[r²SCAN] zinc aluminate spinel, +2.4% biaxial (001) strain at constant perpendicular cell length: calculated minimum direct energy gap = 4.404 eV
[HSE06@PBE] NaInSe₂ [R-3m], +2.4% [1-100] uniaxial strain, lateral dimensions fixed: calculated minimum direct energy gap = 1.924 eV
[r²SCAN] SnGe4Si [Imm2], +2% biaxial strain in the (001) plane, other dimensions held (remark: doubtful: the gap is so narrow that the bands may be crossed or inverted): calculated minimum direct energy gap = 0.072 eV
[GW (G₀W₀@PBE)] BaCa2Sb2 [P-3m1]: calculated minimum direct energy gap = 2.283 eV
[PBE0] ordered Cd₀.₂₅Zn₀.₇₅S [Pm], (100) plane strained biaxially by -0.8%: calculated minimum direct energy gap = 3.448 eV [experiment: Cd0.25Zn0.75S (alloy, P63mc): band gap 3.2 eV (film, optical absorption)]
[HSE06] ordered In₀.₅Ga₀.₅As [P3m1], (11-20) plane strained biaxially by +1.5%: calculated minimum direct energy gap = 0.182 eV [experiment: unstrained In0.5Ga0.5As (alloy, F-43m): band gap 0.81 eV]
[PBE+D2] CdV₂O₆ (cadmium metavanadate) [C2/m]: calculated minimum direct energy gap = 2.535 eV
[PBE0+D3(BJ)-ATM] anatase-type zirconia: calculated minimum direct energy gap = 6.569 eV [experiment: ZrO2 (monoclinic, P21/c): smallest direct gap 5.3 eV (electron energy loss spectroscopy)]
[PBE+D3(BJ)] MoSTe [R3m], at 1 GPa: calculated minimum direct energy gap = 1.544 eV
[GW (G₀W₀@PBE)] ordered Mg₀.₅Zn₀.₅O [R-3m], uniaxial [0001] strain of +1.2%: calculated minimum direct energy gap = 4.474 eV [experiment: Mg0.5Zn0.5O (alloy, P63mc): band gap 4.5 eV (film)]
[TPSS] fluorite-type tin dioxide [Fm-3m]: calculated minimum direct energy gap = 2.090 eV [experiment: SnO2 (P42/mnm): band gap 3.6 eV (bulk)]
[GW (G₀W₀@PBE)] YCu₂GaO₄ [P-3m1], lattice parameters set to ScCu₂GaO₄ values: calculated minimum direct energy gap = 2.897 eV